First-principles data

formula  space group  method  remark  enthalpy of formation [eV per atom]  measured
Ti5Mo4Fe  P4/mmm, #123  GGA-PBEsol  -  -0.11  -
AlB3As4  R3m  GGA-PBEsol  -  0.04  -
ZrMo2SiC4  P3m1, #156  TM  doubtful: it includes the strain energy of another functional's geometry  0.12  -
NbCu2  P6/mmm, #191  OFR2  -  -0.03  -
Ca3MgZn3  Imm2  SOGGA11  doubtful: it includes the strain energy of another functional's geometry  -0.19  -
Ru7Ga3  C2/m  GGA-PBEsol  -  0.00  -
ZnAl2SnN4  Pm, #6  LDA  doubtful: it includes the strain energy of another functional's geometry  -0.90  -
Co2PtAl4  Imm2, #44  r²SCAN  -  -0.36  -
Au2CdSiS3Te  Cm, #8  MS2  doubtful: it includes the strain energy of another functional's geometry  -0.18  -
VSn2TaO8  Immm, #71  r²SCAN+rVV10  -  -2.43  -
MgCdZn3Se5  Imm2, #44  HSE  -  -0.94  -
C6H3I2NSe3  P-1, #2  LDA  doubtful: it includes the strain energy of another functional's geometry  0.28  -
Au4Ga4TeSe7  Pm, #6  GGA-PBEsol  -  -0.28  -
Ba2Zn2Ge  C2/c, #15  r²SCAN  -  -0.31  -
HfZnGa  P6_3/mmc, #194  RPA@r²SCAN  -  -0.37  -
La2Pt4GaAl3  P-4m2, #115  HSE  -  -1.22  -
FePt  R-3m, #166  RPA@PBEsol  doubtful: it includes the strain energy of another functional's geometry  -0.25  FePt (P4/mmm): formation enthalpy -45.9 kJ/mol (give or take 0.02)
Zr3NiGe2Si2  Pmm2, #25  GGA-PBEsol  -  -0.58  -
Sn4Pb2S3Te3  Pm  GGA-PBEsol  -  -0.37  -
Pb4Si7C  Pm, #6  optB88-vdW  doubtful: it includes the strain energy of another functional's geometry  0.39  -
MgPd5Sn  P4/mmm, #123  rVV10  -  -0.44  -
Hf5ZrO2  C2, #5  BEEF-vdW  doubtful: it includes the strain energy of another functional's geometry  -1.35  -
Hf2ZrNbS8  P3m1, #156  rev-vdW-DF2  -  -1.56  -
Cr7Si  Pm-3, #200  GGA-PBEsol  -  -0.13  -
Lu2ScNbO7  Cm, #8  SCAN  doubtful: it includes the strain energy of another functional's geometry  -3.59  -
La3Tl4Sn2  C2/m, #12  GGA-PBEsol  -  -0.52  -
Pb2Sb2Te3S2  Cm, #8  LDA  doubtful: it includes the strain energy of another functional's geometry  -0.19  -
Ge3Sn3Se4Te2  C2/m  PET-OMAD-S (machine-learned potential)  -  -0.23  -
TaNi7  P-6m2  GGA-PBEsol  -  -0.15  -
Ta2MoTe6  C2/m, #12  r²SCAN+rVV10  -  -0.36  -
AgSc3As2Te2  P-4m2, #115  LDA  doubtful: it includes the strain energy of another functional's geometry  -0.72  -
WReS2Se2  P-6m2  r²SCAN+D3(BJ)  -  -0.50  -